DFT results

ScAl2Ga2N5 (R3m) by r²SCAN → min. optical phonon freq. at Γ (imag. as negative) 78.77 cm^-1, direction-averaged optical dielectric constant 5.256, long-wavelength refractive index n∞ averaged over polarisation directions 2.293, optical birefringence (extraordinary minus ordinary) -0.063
Au4In2Sn3BiSb2 (I-42m) by GGA-PBEsol → polycrystalline longitudinal sound velocity 2.986 km s⁻¹, S-wave velocity of the polycrystalline material 0.980 km s⁻¹, Debye temperature (elastic) 113.3 K
CaZn3S4 (Amm2) by SevenNet-0 (machine-learned potential) (remark: doubtful: the cell is unstable against strain in DFT) → VRH shear modulus G 16.77 GPa, Young's modulus E in the Hill approximation 46.04 GPa, isotropic Poisson ratio (VRH) 0.373, polycrystalline longitudinal sound velocity 4.989 km s⁻¹, S-wave velocity of the polycrystalline material 2.248 km s⁻¹, Debye temperature (elastic) 266.2 K
HfMoTiN3 (P-3m1) by GGA-PBEsol → average volume per atom 10.2 A^3/atom
MgZr3Pt2AuAl2 (Amm2) by r2SCAN+SOC (remark: doubtful: it includes the strain energy of another functional's geometry) → formation energy per atom -0.90 eV/atom
NaMg2AlS4 (I-42m) by PET-OMat-S (machine-learned potential) (remark: without LO-TO splitting) → maximum zone-center phonon frequency (no LO-TO splitting) 420 cm^-1
chalcopyrite AgGaS2 (I-42d), +1.5% uniaxial strain along [001], other dimensions held by WC → min. optical phonon freq. at Γ (imag. as negative) 20.27 cm^-1
MgLu2HfO6 (R3) by DFT-LDA (remark: doubtful: it includes the strain energy of another functional's geometry) → formation energy per atom -3.74 eV/atom
Cd4SSe3 (R3m), -1% biaxial strain in the (0001) plane by GGA-PBEsol → average volume per atom 26.9 A^3/atom
YMnSi (P4/nmm), on the lattice of LaMnSi by rVV10 (remark: without LO-TO splitting) → maximum zone-center phonon frequency (no LO-TO splitting) 321 cm^-1
phi-AgIn2 (I4/mcm), -3% biaxial strain in the (001) plane, other dimensions held by r²SCAN (remark: without LO-TO splitting) → maximum zone-center phonon frequency (no LO-TO splitting) 180 cm^-1
HfAl5 (Cmmm) by r2SCAN-L → average volume per atom 16.5 A^3/atom
Ca2SnO4 (Pbam), at 9 GPa by r²SCAN → average volume per atom 12.3 A^3/atom; vs lab value: Ca2SnO4 (Pbam) at ambient pressure: volume 13.02 Å³/atom (diffraction)
Li5HF4 (R-3m), +2% biaxial strain in the (0001) plane by r2SCAN+rVV10 → computed smallest direct gap 6.402 eV
Rb2BeO2 (Ibam) by SevenNet-0 (machine-learned potential) → VRH shear modulus G 10.48 GPa, Young's modulus E in the Hill approximation 27.63 GPa, isotropic Poisson ratio (VRH) 0.318, polycrystalline longitudinal sound velocity 3.146 km s⁻¹, S-wave velocity of the polycrystalline material 1.624 km s⁻¹, Debye temperature (elastic) 207.7 K
MgCd3S4 (P-43m) by MACE-MPA-0 (machine-learned potential) → average volume per atom 25.5 A^3/atom